First-principles data

- AlB3N3P (R3m): AM05 formation energy per atom -0.65 eV atom⁻¹
- VS2 (No. 166), -0.8% biaxial strain in the (0001) plane: PBEsol+DMFT largest local d moment surviving at long times in the paramagnet 0.355 μB, largest instantaneous d-shell magnetic moment 1.819 μB, quasiparticle mass enhancement 1/Z 1.360
- gamma-TeO2, -3.6% uniaxial strain along [100]: MS0 volume 15.7 Å3/atom [lab value: unstrained TeO2 (P212121): volume = 15.23 Å³/atom (diffraction)]
- Rb3K3Hg3Te2Se (No. 44): PBEsol+D3(BJ) (remark: doubtful) directionally averaged hole effective mass (harmonic mean) 0.494 m₀
- ScZr2Al6 (No. 191): LAK (remark: doubtful: it includes the strain energy of another functional's geometry) formation energy per atom -0.51 eV atom⁻¹
- Na2InAsI6 (R3): GGA-PBEsol (remark: doubtful) average electron effective mass 0.34 m₀
- Li2YRhO4 (P2/m), on the lattice of Li2ScRhO4: GGA-PBEsol calculated electronic band gap 1.36 eV
- InSe (No. 139): RPA@r2SCAN ΔE (vs. R3m phase) 48.72 meV/atom